* Zn5S4Te (R3m): r2SCAN+D4 calculated E_gap 0.67 eV
* YInSc2Al2N6 (C2), +1.6% axial strain in the [010] direction: rSCAN calculated direct gap Eg,dir 2.372 eV
* ZrTiN2 (C2/m): DFT (r2SCAN) minimum nearest-neighbour distance for Ti 2.128 Å
* YOBiS2 (P4/nmm): r2SCAN+D3(BJ) Hill-averaged shear modulus GH 32.27 GPa, Hill-averaged Young's modulus 84.27 GPa, C11 162.6 GPa, C12 64.92 GPa, C13 34.80 GPa, C33 92.99 GPa
* Ga3AlAs3Sb (P3m1): WC average volume per atom 24.3 Å3/atom
* cubic CsPbBr3 (Pm-3m), (111) plane strained biaxially by +3%, remaining dimensions unchanged: HSE06@PBE calculated E_gap 2.17 eV
* NbP (P6_3/mmc): DFT-PBEsol average volume per atom 15.8 Å3/atom
* HfSnS4 (P-3m1), under 2 GPa: GLLB-SC effective mass of electrons 0.46 mₑ
* Nb2O5 (Pbam): MACE-MPA-0 (machine-learned potential) energy relative to the I4/mmm phase -55.73 meV per atom
* anatase TiO2 (I41/amd), -1.2% uniaxial strain along [001]: PET-MAD-S 1.6 (machine-learned potential) E_strained − E_unstrained 0.631 meV per atom, σ_uniaxial (tensile > 0) -1.446 GPa
* MnBi2Te4, freestanding sheet, in-plane εxx = εyy = +1.6%: PBE+U conduction band minimum below the vacuum level 4.07 eV
* In6Se7 (P21/m), +1% uniaxial strain along [100]: DFT (r2SCAN) longest Se–neighbour distance in the first coordination sphere 3.155 Å, mean ε_trans -0.296 %
* SnSi6C7 (R3m), biaxial ε∥ = -2%, (11-20) plane: DFT-PBE average volume per atom 10.9 Å3/atom
* Hg6SeTe5 (P2/m): DFT-PBEsol density of electronic states g(E) within roughly 0.4 eV on either side of the Fermi level 0.412 states/eV per atom
* PbSi5C3Ge3 (P3m1): DFT (LDA) density of electronic states g(E) within roughly 0.4 eV on either side of the Fermi level 0.159 states/eV per atom
* NbAs (Fm-3m): DFT (LDA) average volume per atom 17.4 Å3/atom; vs experiment: NbAs (I41md): volume 17.39 Å³/atom (diffraction)